Task: estimate the LDA result for ZnTe in F-43m.
Answer: average volume per atom 27 Å3/atom
Experimentally, it has a volume of 28.08 Å³/atom (diffraction).

Q: What does PET-OMat-S (machine-learned potential) give for SiO2 in Cc?
A: The average volume per atom is 16 Å3/atom.
In the lab, it shows a volume of 14.74 Å³/atom (diffraction).

Q: What does PBE+D3(BJ) give for Sn2PtSSe5 in Cm?
A: The average volume per atom is 24 Å3/atom.

Task: estimate the PBEsol result for Pb2SeS in C2/m.
Answer: average volume per atom 27 Å3/atom

Task: estimate the bond-order (force field) result for ZnCdTe2 in Pmc21.
Answer: average volume per atom 31 Å3/atom

Q: What does rigid-ion Morse (force field) give for TiO2-II in Pbcn?
A: The average volume per atom is 10 Å3/atom.
In the lab, TiO2 (P42/mnm) shows a volume of 10.40 Å³/atom (diffraction).

Q: What does MACE-MPA-0 (machine-learned potential) give for N-melilite La2Si3N4O3?
A: The average volume per atom is 13 Å3/atom.

Task: estimate the EAM (force field) result for CuAl7 in Cmmm.
Answer: average volume per atom 15 Å3/atom

Q: What does MACE-MPA-0 (machine-learned potential) give for BaSrTiMnO6 in Pmmm?
A: The average volume per atom is 12 Å3/atom.

Task: estimate the EAM (force field) result for Ti2Pd3 in Cmcm.
Answer: average volume per atom 16 Å3/atom
In experiments on Ti2Pd3 (Cmcm), the volume is 15.33 Å³/atom (diffraction).

Task: estimate the PBEsol result for ordered Cd0.5Hg0.5Te in P3m1.
Answer: average volume per atom 34 Å3/atom

Q: What does rigid-ion Morse (force field) give for BaSrTiSnO6 in Pmmm?
A: The average volume per atom is 13 Å3/atom.

Q: What does PBE give for VMoAs2 in P-3m1?
A: The average volume per atom is 16 Å3/atom.

Task: estimate the MACE-MPA-0 (machine-learned potential) result for Zn5S2Se2Te in R3m.
Answer: average volume per atom 23 Å3/atom

Task: estimate the r2SCAN result for Sc5AlN6 in C2/m.
Answer: average volume per atom 11 Å3/atom

Q: What does PBE give for ordered K2Hf0.5Zr0.5F6 in C2?
A: The average volume per atom is 15 Å3/atom.

Q: What does PET-MAD-S 1.6+D3(BJ) (machine-learned potential) give for ordered InSe0.5S0.5 in Pmn2_1?
A: The average volume per atom is 25 Å3/atom.

Q: What does PBE+D3(BJ) give for ZrSnS2Se2 in P2/m?
A: The average volume per atom is 24 Å3/atom.

Q: What does PBE give for ZrTiN in Cmmm?
A: The average volume per atom is 14 Å3/atom.

Task: estimate the PBE result for Cu2TeSe in P-6m2.
Answer: average volume per atom 19 Å3/atom

Task: estimate the LDA result for ScInSiGeO7 in P1.
Answer: average volume per atom 12 Å3/atom

Q: What does PBEsol give for ordered LiGaSe1.5S0.5 in Cm?
A: The average volume per atom is 22 Å3/atom.

Q: What does PET-OMat-S (machine-learned potential) give for CoAlO3 in R-3?
A: The average volume per atom is 9 Å3/atom.

Task: estimate the PBE+D3(BJ) result for InSbTe3 in R3m.
Answer: average volume per atom 31 Å3/atom

Task: estimate the PBEsol result for CuAl3 in C2/m.
Answer: average volume per atom 15 Å3/atom

Q: What does PBEsol give for Pd2Si in P-62m?
A: The average volume per atom is 14 Å3/atom.
As measured, it has a volume of 13.94 Å³/atom (diffraction).

Task: estimate the PET-MAD-S 1.6+D3(BJ) (machine-learned potential) result for Mo3S4Se2 in Cm.
Answer: average volume per atom 19 Å3/atom

Q: What does PBEsol give for RhCo in P-6m2?
A: The average volume per atom is 12 Å3/atom.

Task: estimate the LDA+SOC result for ordered AlS0.5Se0.5 in P-6m2.
Answer: average volume per atom 22 Å3/atom

Q: What does SevenNet-l3i5+D3(BJ) (machine-learned potential) give for ordered Sn0.5Ge0.5O2 in P-42_1m?
A: The average volume per atom is 11 Å3/atom.

Q: What does LDA give for Y2SeTe2 in Amm2?
A: The average volume per atom is 34 Å3/atom.

Q: What does MACE-MPA-0 (machine-learned potential) give for ZrSnGe2O8 in P-1?
A: The average volume per atom is 10 Å3/atom.